C40 NbSi2 in P6222, (0001) surface, 8.8 Å film by PET-OMat-S (machine-learned potential) → surface energy 1.9 J/m2
WMg(100) surface in #65, slab thickness = 6.7 Å by PBE → density of states within about 0.2 eV of the Fermi level 1.033 states/eV per atom
ScTiN2 in P4/mmm by SevenNet-0 (machine-learned potential) → volume 10 Å³/atom
zinc monoxide(10-10) surface, slab thickness = 5.6 Å by PBE+D3(BJ) → ionization energy 5.8 eV; vs expt.: ionisation energy = 8 eV ((10-10) face)
ordered SnS1.5Se0.5, Ge-for-Sn substitution (next to 5 S and 1 Se) in a sheet, 1-in-12 replacement by PBEsol → ionization energy 6.1 eV
ordered WS0.5Se1.5 in #156, Br-for-S substitution, 1-in-4 replacement by PBE (remark: doubtful) → net spin moment of the cell 0.048 μB, largest spin moment on one atom 0.014 μB
Li2O in Fm-3m by r2SCAN → computed band gap 5.8 eV; vs expt.: band gap = 8.0 eV
LaBiPb2 in P4/mmm by r2SCAN+SOC (remark: doubtful: it includes the strain energy of another functional's geometry) → energy of mixing from LaPb3 and LaBi3 in the Pm-3m structure -13.51 meV/atom